DFT results

2H ε-gallium selenide | r2SCAN+rVV10 | DOS effective mass of electrons mde: 0.33 m_e | minimum directional electron effective mass: 0.25 m_e | electron effective mass in the heaviest direction: 0.33 m_e | splitting between the lowest and next conduction bands at the conduction band minimum: 0.85 eV | valence-band DOS effective mass: 0.72 m_e | lowest hole effective mass in any crystal direction: 0.15 m_e [measured: hole mass 1.1 m_e (epsilon (AB stacking), in the basal plane, 85 K, ARPES); GaSe (hexagonal, P63/mmc): electron mass 1.6 m_e (along c)]
delafossite CuInO2 (R-3m) | r2SCAN | DOS effective mass of electrons mde: 0.51 m_e | minimum directional electron effective mass: 0.48 m_e | electron effective mass in the heaviest direction: 0.58 m_e | splitting between the lowest and next conduction bands at the conduction band minimum: 3.78 eV | valence-band DOS effective mass: 13.03 m_e | lowest hole effective mass in any crystal direction: 1.98 m_e
rhombohedral octalithium stannate (R-3) | r2SCAN | DOS effective mass of electrons mde: 0.63 m_e | minimum directional electron effective mass: 0.58 m_e | electron effective mass in the heaviest direction: 0.68 m_e | splitting between the lowest and next conduction bands at the conduction band minimum: 3.77 eV | valence-band DOS effective mass: 11.12 m_e | lowest hole effective mass in any crystal direction: 2.45 m_e
monoclinic AuAg2Lu3O6 (C2/m) | r2SCAN | DOS effective mass of electrons mde: 0.69 m_e | minimum directional electron effective mass: 0.35 m_e | electron effective mass in the heaviest direction: 1.06 m_e | splitting between the lowest and next conduction bands at the conduction band minimum: 2.19 eV | valence-band DOS effective mass: 3.18 m_e | lowest hole effective mass in any crystal direction: 0.73 m_e
orthorhombic chromium oxybromide (Pmmn) | r2SCAN+U+rVV10 | DOS effective mass of electrons mde: 1.60 m_e | smallest vertical gap to the next band up among states near the conduction band edge: 0.25 eV | minimum directional electron effective mass: 1.06 m_e | electron effective mass in the heaviest direction: 2.98 m_e | splitting between the lowest and next conduction bands at the conduction band minimum: 0.53 eV | valence-band DOS effective mass: 0.92 m_e
PbGaI5 (P4/n) | r2SCAN+rVV10 | DOS effective mass of electrons mde: 2.81 m_e | minimum directional electron effective mass: 0.29 m_e | electron effective mass in the heaviest direction: 2.90 m_e | splitting between the lowest and next conduction bands at the conduction band minimum: 0.02 eV | valence-band DOS effective mass: 2.16 m_e | lowest hole effective mass in any crystal direction: 0.16 m_e
tetragonal ScAgSe2 (P-421m) | r2SCAN | DOS effective mass of electrons mde: 2.48 m_e | minimum directional electron effective mass: 0.65 m_e | electron effective mass in the heaviest direction: 2.00 m_e | splitting between the lowest and next conduction bands at the conduction band minimum: 0.19 eV | valence-band DOS effective mass: 0.50 m_e | lowest hole effective mass in any crystal direction: 0.47 m_e
monoclinic SrCaTe2O6 (P21/c) | r2SCAN | DOS effective mass of electrons mde: 4.81 m_e | minimum directional electron effective mass: 1.00 m_e | electron effective mass in the heaviest direction: 7.95 m_e | splitting between the lowest and next conduction bands at the conduction band minimum: 0.21 eV | valence-band DOS effective mass: 1.89 m_e | lowest hole effective mass in any crystal direction: 0.96 m_e
tetragonal lutetium oxyiodide (P4/nmm) | r2SCAN+D4 | DOS effective mass of electrons mde: 4.38 m_e | smallest vertical gap to the next band up among states near the conduction band edge: 0.00 eV | minimum directional electron effective mass: 1.57 m_e | electron effective mass in the heaviest direction: 4.84 m_e | splitting between the lowest and next conduction bands at the conduction band minimum: 0.00 eV | valence-band DOS effective mass: 3.90 m_e
cubic TlNaRb2Br6 (Fm-3m) | r2SCAN+rVV10 | DOS effective mass of electrons mde: 0.30 m_e | minimum directional electron effective mass: 0.32 m_e | electron effective mass in the heaviest direction: 0.32 m_e | splitting between the lowest and next conduction bands at the conduction band minimum: 3.72 eV | valence-band DOS effective mass: 6.98 m_e | lowest hole effective mass in any crystal direction: 1.84 m_e
infinite-layer FeSrO2 (P4/mmm) | r2SCAN | DOS effective mass of electrons mde: 0.51 m_e | minimum directional electron effective mass: 0.16 m_e | electron effective mass in the heaviest direction: 0.95 m_e | splitting between the lowest and next conduction bands at the conduction band minimum: 1.29 eV | valence-band DOS effective mass: 5.46 m_e | lowest hole effective mass in any crystal direction: 0.54 m_e
foordite tin niobate | r2SCAN | DOS effective mass of electrons mde: 5.42 m_e | minimum directional electron effective mass: 1.75 m_e | electron effective mass in the heaviest direction: 4.66 m_e | splitting between the lowest and next conduction bands at the conduction band minimum: 0.49 eV | valence-band DOS effective mass: 1.77 m_e | lowest hole effective mass in any crystal direction: 0.47 m_e
orthorhombic Au2AgBr3 (Cmme) | r2SCAN | DOS effective mass of electrons mde: 0.50 m_e | minimum directional electron effective mass: 0.40 m_e | electron effective mass in the heaviest direction: 0.68 m_e | splitting between the lowest and next conduction bands at the conduction band minimum: 1.00 eV | valence-band DOS effective mass: 0.54 m_e | lowest hole effective mass in any crystal direction: 0.36 m_e
rutile tin dioxide (P42/mnm) | r2SCAN | DOS effective mass of electrons mde: 0.22 m_e | minimum directional electron effective mass: 0.20 m_e | electron effective mass in the heaviest direction: 0.24 m_e | splitting between the lowest and next conduction bands at the conduction band minimum: 5.00 eV | valence-band DOS effective mass: 1.52 m_e | lowest hole effective mass in any crystal direction: 1.45 m_e [measured: electron mass 0.3 m_e (density-of-states)]
orthorhombic Pb2IBr2Cl (Pmn21) | r2SCAN+rVV10 | DOS effective mass of electrons mde: 1.52 m_e | minimum directional electron effective mass: 0.39 m_e | electron effective mass in the heaviest direction: 0.58 m_e | splitting between the lowest and next conduction bands at the conduction band minimum: 0.49 eV | valence-band DOS effective mass: 1.95 m_e | lowest hole effective mass in any crystal direction: 1.04 m_e
rhombohedral silver chromium diselenide (R3m) | r2SCAN | DOS effective mass of electrons mde: 1.70 m_e | minimum directional electron effective mass: 0.44 m_e | electron effective mass in the heaviest direction: 0.86 m_e | splitting between the lowest and next conduction bands at the conduction band minimum: 0.99 eV | valence-band DOS effective mass: 1.44 m_e | lowest hole effective mass in any crystal direction: 0.91 m_e
Cs2AgAsBr6 (Fm-3m) | r2SCAN+rVV10 | DOS effective mass of electrons mde: 0.67 m_e | minimum directional electron effective mass: 0.27 m_e | electron effective mass in the heaviest direction: 0.27 m_e | splitting between the lowest and next conduction bands at the conduction band minimum: 2.52 eV | valence-band DOS effective mass: 1.02 m_e | lowest hole effective mass in any crystal direction: 0.37 m_e
tetragonal scandium oxyiodide (P4/nmm) | r2SCAN+rVV10 | DOS effective mass of electrons mde: 5.67 m_e | minimum directional electron effective mass: 2.07 m_e | electron effective mass in the heaviest direction: 2.43 m_e | splitting between the lowest and next conduction bands at the conduction band minimum: 0.09 eV | valence-band DOS effective mass: 3.62 m_e | lowest hole effective mass in any crystal direction: 0.40 m_e
Ge3Te2Se (P3m1) | r2SCAN+D4 | DOS effective mass of electrons mde: 0.87 m_e | smallest vertical gap to the next band up among states near the conduction band edge: 0.29 eV | minimum directional electron effective mass: 0.11 m_e | electron effective mass in the heaviest direction: 0.33 m_e | splitting between the lowest and next conduction bands at the conduction band minimum: 0.37 eV | valence-band DOS effective mass: 1.27 m_e
orthorhombic strontium stannate (Imma) | r2SCAN | DOS effective mass of electrons mde: 0.34 m_e | minimum directional electron effective mass: 0.30 m_e | electron effective mass in the heaviest direction: 0.37 m_e | splitting between the lowest and next conduction bands at the conduction band minimum: 3.85 eV | valence-band DOS effective mass: 4.75 m_e | lowest hole effective mass in any crystal direction: 1.30 m_e
orthorhombic ThPI (Pmmn) | r2SCAN+D4 | DOS effective mass of electrons mde: 4.03 m_e | smallest vertical gap to the next band up among states near the conduction band edge: 0.15 eV | minimum directional electron effective mass: 0.59 m_e | splitting between the lowest and next conduction bands at the conduction band minimum: 0.22 eV | valence-band DOS effective mass: 1.01 m_e | minimum splitting between the top two valence bands near the VBM: 0.74 eV
HgIBr (P42mc) | r2SCAN+D4 | DOS effective mass of electrons mde: 0.25 m_e | smallest vertical gap to the next band up among states near the conduction band edge: 1.22 eV | minimum directional electron effective mass: 0.24 m_e | electron effective mass in the heaviest direction: 0.28 m_e | splitting between the lowest and next conduction bands at the conduction band minimum: 1.36 eV | valence-band DOS effective mass: 2.73 m_e
CsCl-type thallium iodide (Pm-3m) | r2SCAN+rVV10 | DOS effective mass of electrons mde: 0.84 m_e | minimum directional electron effective mass: 0.35 m_e | electron effective mass in the heaviest direction: 0.35 m_e | splitting between the lowest and next conduction bands at the conduction band minimum: 0.00 eV | valence-band DOS effective mass: 3.44 m_e | lowest hole effective mass in any crystal direction: 0.57 m_e
cubic CuCs2SbCl6 (Fm-3m) | r2SCAN | DOS effective mass of electrons mde: 0.912 m_e | minimum directional electron effective mass: 0.365 m_e | electron effective mass in the heaviest direction: 0.365 m_e | splitting between the lowest and next conduction bands at the conduction band minimum: 2.13 eV | valence-band DOS effective mass: 1.493 m_e | lowest hole effective mass in any crystal direction: 0.551 m_e